Crystal  Space group  Case  experimental value  Theory  Remark  Result
Ta₆Nb intermetallic  C2/m  (100) slab, 5.1 Å film  -  SevenNet-l3i5 (machine-learned potential)  -  surface energy per unit area 2.18 J m⁻²
In₄Au₃SnBi intermetallic  P3m1  point defect Ga_In (site 4 of 4), 1 in 16  -  PET-MAD-S 1.6 (machine-learned potential)  -  substitution energy 0.31 eV
AgInHfS4  Imma  Ge substituting for In, 1 in 4  -  PBEsol  -  substitution energy 0.95 eV
Mo2SSe2Te  Cm  As substituting for Te (site 2 of 2), 1 in 4  -  LDA  doubtful: it includes the strain energy of another functional's geometry  substitution energy 0.62 eV
Rh₄CoAl₅ intermetallic  P4/mmm  (101) slab, 11.6 Å film  -  HSE06  doubtful: it includes the strain energy of another functional's geometry  surface energy per unit area 2.83 J m⁻²
CaYRhPd intermetallic  F4̄3m  point defect Li_Pd, 1 in 8  -  HSE06  doubtful: it includes the strain energy of another functional's geometry  substitution energy 1.49 eV
barium strontium chromium oxide (BaSrCrO₄)  P2₁/m  (010) slab, 8.7 Å film  -  PBEsol  -  max. atomic spin moment ms 1.470 μ_B
Ge₃Bi₁₂Si₂Te₁₉  P31m  middle pair  -  PET-OMat-S (machine-learned potential)  doubtful: it includes the strain energy of another functional's geometry  pairwise interaction energy ΔE_int (positive = repulsive) -0.347 eV
GaS  C2/m  sheet, 1 layer  GaS (P63/mmc): ionisation energy = 6.5 eV (ultraviolet photoemission in ultrahigh vacuum)  r²SCAN+D3(BJ)  -  ionisation energy 6.20 eV
Ti₃V intermetallic  Cmcm  -  -  r2SCAN  -  average volume per atom 16.2 Å³/atom
Ag₄ZnCdAl₂Te₈  C2  -  -  r2SCAN  -  D(E) averaged from about 0.4 eV below to about 0.4 eV above EF 0.513 states/eV per atom; energy of mixing ΔE_mix (reference states: Ag₂ZnAlTe₄ and Ag₂CdAlTe₄, both in space group I4̄) 1.494 meV/atom
Sr₂Cu₃ZnSn₄ intermetallic  C222  point defect In_Sn (site 1 of 3), 1 in 12  -  r2SCAN  -  substitution energy 0.00 eV
cesium gold carbide (CsAuC₂)  P4/mmm  (110) slab, 16.7 Å film  -  HSEsol  -  calculated bandgap 2.65 eV
stannite-type CZGSe  -  point defect Na_Cu, 1 in 8  -  HSE06  -  calculated energy gap between occupied and unoccupied states 0.939 eV
KSrBi  P63/mmc  (10-10) surface, 10.2 Å film  -  WC  -  surface energy per unit area 0.89 J m⁻²
V5Mo4  I4/mmm  (110) surface, 6.4 Å film  -  r²SCAN+D3(BJ)-ATM  -  surface energy per unit area 3.23 J m⁻²
TaAuAg  P4/nmm  (110) surface, 8.1 Å film  -  HISS  -  D(E) averaged from about 0.2 eV below to about 0.2 eV above EF 0.484 states/eV per atom
Sr₆LiMgPd₆ intermetallic  C2/m  -  -  optB88-vdW  -  D(E) averaged from about 0.4 eV below to about 0.4 eV above EF 0.436 states/eV per atom
SrRhAuGa2  Cmme  Pd substituting for Rh, 1 in 6  -  HSE06  -  D(E) averaged from about 0.4 eV below to about 0.4 eV above EF 0.338 states/eV per atom
W4SeS7  Cm  -  -  LDA  -  calculated bandgap 0.93 eV
silver aluminum fluoride (Ag₂AlF₅)  Immm  (100) slab, 9.2 Å film  -  SOGGA  -  calculated bandgap 1.51 eV
Ta4MoS3Se7  R3m  neutral Se vacancy (site 6 of 7), 45-atom cell  -  r²SCAN+SOC  -  D(E) averaged from about 0.4 eV below to about 0.4 eV above EF 0.470 states/eV per atom
hafnium zirconium nitride (Hf₃Zr₆N)  Cmc2₁  -  -  SevenNet-0 (machine-learned potential)  without LO-TO splitting  highest optical phonon frequency at Γ 498 1/cm
Pt5Ge2  C2/c  (001) surface, 11.1 Å film  -  HISS  doubtful: it includes the strain energy of another functional's geometry  surface energy per unit area 1.73 J m⁻²
YSc2Pd4Zn  R-3m  (11-20) surface, 4.6 Å film  -  HSE06  -  E_vac − EF 3.37 eV
BaZn₂Bi₂ intermetallic  I4/mmm  neutral point defect Baᵢ, 25-atom cell  -  PBEsol  -  D(E) averaged from about 0.4 eV below to about 0.4 eV above EF 0.352 states/eV per atom
Ti₆W₃CoNi₂ intermetallic  Cmmm  -  -  EAM (force field)  -  B0 164 GPa
TiIr intermetallic  -  thin film exposing the (010) face, about 8 Å thick ({110} on the underlying tetragonal axes)  -  LDA  -  D(E) averaged from about 0.2 eV below to about 0.2 eV above EF 1.037 states/eV per atom
TaPd  P4/mmm  -  -  LDA (VWN)  -  D(E) averaged from about 0.2 eV below to about 0.2 eV above EF 0.759 states/eV per atom; average Fermi velocity 5.325 10⁵ m/s
Np2Pt2In  P4/mbm  -  -  r²SCAN+SOC  not the ground state  D(E) averaged from about 0.2 eV below to about 0.2 eV above EF 0.983 states/eV per atom; max. atomic spin moment ms 3.442 μ_B; magnitude of the largest atomic orbital magnetic moment 1.516 μ_B
RbGaSbH  P3m1  (11-20) surface, 6.5 Å film  -  r²SCAN+D4  -  electron affinity 2.56 eV
SnSi₃C₂Ge₂  Fmm2  neutral point defect Ge_Si (site 2 of 2), 32-atom cell  -  HSE06  doubtful: the cells may differ in a second way, such as a distortion that only some of them made, so their differences needn't come from the stated change  D(E) averaged from about 0.4 eV below to about 0.4 eV above EF 0.152 states/eV per atom